{"formula": "Au4Pd", "sg": "C2/m, #12", "case": "under biaxial strain of +1.5% in the (010) plane", "xc": "MACE-MPA-0 (machine-learned potential)", "energy relative to the unstrained cell [meV/atom]": 3.655, "mean in-plane stress, positive in tension [GPa]": 2.288}
{"formula": "Al3P2As", "sg": "P3m1, #156", "case": "-0.5% axial strain in the [0001] direction", "xc": "GGA-PBE", "volume [Å³/atom]": 21.7}
{"formula": "2H-gallium(III) phosphide", "xc": "HSE03", "calculated band gap [eV]": 1.90, "measured": "GaP (wurtzite, P63mc): band gap 2.13 eV (nanostructure, 4 K)"}
{"formula": "Zn8S2Se3Te3", "sg": "Pm", "case": "-4.5% biaxial strain in the (001) plane", "xc": "GLLB-SC", "electron effective mass [m_e]": 0.13}
{"formula": "Ga2AlYN4", "sg": "I-4, #82", "case": "-1.6% axial strain in the [001] direction", "xc": "GGA-PBEsol", "electron effective mass [m_e]": 0.25}
{"formula": "ordered HgS0.5Se0.5", "sg": "Cm, #8", "case": "under biaxial strain of -1.2% in the (001) plane", "xc": "GGA-PBEsol", "energy relative to the unstrained cell [meV/atom]": 1.657, "mean in-plane stress, positive in tension [GPa]": -0.732}
{"formula": "InScYN3", "sg": "C2/m, #12", "case": "P = 16 GPa", "xc": "GGA-PBEsol", "hole mass (harmonic mean over directions) [m_e]": 0.536}
{"formula": "sodium thioantimonate", "sg": "I-43m, #217", "xc": "GGA-PBEsol", "volume [Å³/atom]": 22.5, "measured": "Na3SbS4 (P-421c): volume 23.39 Å³/atom (diffraction)"}
{"formula": "V2NbSi6", "sg": "C222, #21", "case": "P = 4 GPa", "xc": "MACE-MPA-0 (machine-learned potential)", "volume [Å³/atom]": 13.1}
{"formula": "LuYZrTa", "sg": "Pmm2", "case": "at 4 GPa", "xc": "GGA-PBE", "density of states within about 0.2 eV of the Fermi level [states/eV per atom]": 0.973, "mean Fermi velocity [10⁵ m/s]": 2.559}
{"formula": "39R-silicon carbide", "sg": "R3m, #160", "case": "under biaxial strain of +4.5% in the (0001) plane", "xc": "GFN1-xTB (tight binding)", "calculated smallest direct gap [eV]": 2.886, "measured": "unstrained SiC (3C, F-43m): smallest direct gap 6.0 eV (298 K)"}
{"formula": "ordered Ga0.5Al0.5N", "sg": "R3m, #160", "case": "under biaxial strain of +1% in the (0001) plane", "xc": "HSE06@PBE", "calculated band gap [eV]": 3.70}
{"formula": "SnPbCs2ICl5", "sg": "Pmmm, #47", "xc": "PW91", "calculated smallest direct gap [eV]": 1.198}
{"formula": "AlB2N3", "sg": "Cmc21", "case": "at 8 GPa", "xc": "AM05", "electron effective mass [m_e]": 0.87}
{"formula": "NbTi2N3", "sg": "P-3m1, #164", "case": "+1.5% axial strain in the [0001] direction", "xc": "GGA-PBE", "density of states within about 0.2 eV of the Fermi level [states/eV per atom]": 0.453, "energy relative to the unstrained cell [meV/atom]": 2.275, "uniaxial stress, positive in tension [GPa]": 5.050}
{"formula": "SnSi2C3", "sg": "P3m1", "case": "-2% biaxial strain in the (0001) plane", "xc": "PET-OMAD-S (machine-learned potential)", "lowest optical phonon at the zone centre (negative if imaginary) [cm⁻¹]": 131.1}
{"formula": "Al5Cu2Rh5Ti2", "sg": "P4mm, #99", "xc": "rev-vdW-DF2", "remark": "doubtful", "largest spin moment on one atom [μB]": 0.077}
{"formula": "ordered In0.5Al0.5Sb", "sg": "R3m, #160", "case": "lattice fixed to that of GaAlSb2", "xc": "PET-MAD-S 1.6 (machine-learned potential)", "lowest optical phonon at the zone centre (negative if imaginary) [cm⁻¹]": 25.49}
{"formula": "TiCu", "sg": "R-3m", "xc": "LDA (VWN)", "calculated band gap [eV]": 0.00}
{"formula": "CdZn3O4", "sg": "Pm", "xc": "GGA-PBEsol", "lattice constant a [Å]": 5.370, "lattice constant b [Å]": 3.300, "lattice constant c [Å]": 5.802, "density [g/cm³]": 6.017, "mean distance to the nearest neighbour [Å]": 1.991, "β of the conventional cell [°]": 90.47}
{"formula": "Sn3SiC4", "sg": "P-43m", "xc": "GGA-PBEsol", "remark": "without LO-TO splitting", "highest zone-center phonon [cm-1]": 691}
{"formula": "PtPdNi2Ge4", "sg": "Pm", "case": "-2.4% uniaxial strain along [010]", "xc": "GGA-PBEsol", "lattice constant a [Å]": 5.586, "lattice constant b [Å]": 3.481, "lattice constant c [Å]": 6.004, "density [g/cm³]": 10.09, "mean distance to the nearest neighbour [Å]": 2.408, "shortest distance from Pt to its first shell of neighbours [Å]": 2.408}
{"formula": "potassium fluoride", "sg": "Fm-3m, #225", "xc": "GGA-PBEsol", "static dielectric constant": 6.0, "measured": "static permittivity 5.51 (NaCl structure, 300 K, 500 Hz to 20 MHz)"}
{"formula": "VTa3O10", "sg": "Cm, #8", "xc": "r2SCAN+rVV10", "remark": "doubtful: it includes the strain energy of another functional's geometry", "formation energy [eV/atom]": -2.77}
{"formula": "Ga2NbSc", "sg": "P4/mmm, #123", "xc": "PET-OMat-S (machine-learned potential)", "shear modulus (Hill average) [GPa]": 59.04, "Young's modulus (Hill average) [GPa]": 152.3, "Poisson's ratio (Hill average)": 0.290, "longitudinal speed of sound in a polycrystal [km/s]": 5.516, "transverse speed of sound in a polycrystal [km/s]": 3.001, "elastic Debye temperature [K]": 383.4}
{"formula": "AlBi2ScO6", "sg": "R3, #146", "case": "under biaxial strain of +2% in the (0001) plane", "xc": "SevenNet-l3i5 (machine-learned potential)", "volume [Å³/atom]": 13.0}
{"formula": "Sn2HgMg2S5", "sg": "I4/mmm, #139", "xc": "GGA-PBE", "formation energy [eV/atom]": -0.69}
{"formula": "B2 PtAl", "sg": "Pm-3m", "xc": "GGA-PBE", "remark": "without LO-TO splitting", "highest zone-center phonon [cm-1]": 211}
{"formula": "hcp Cd", "sg": "P63/mmc", "xc": "GGA-PBE", "bulk modulus [GPa]": 40, "measured": "bulk modulus 46.7 GPa (hcp)"}
{"formula": "rhombohedral germanium monotelluride", "xc": "DFT-LDA", "remark": "without LO-TO splitting", "highest zone-center phonon [cm-1]": 119, "measured": "highest zone-centre phonon 123 cm⁻¹ (Raman)"}
{"formula": "PdIrFe2", "sg": "P4/mmm, #123", "case": "(001)-plane biaxial strain: +1.6%, cell clamped out of plane", "xc": "r²SCAN", "largest spin moment on one atom [μB]": 3.311}
{"formula": "KRbCd2O3", "sg": "R-3m", "case": "at 3 GPa", "xc": "HSE", "calculated smallest direct gap [eV]": 0.212}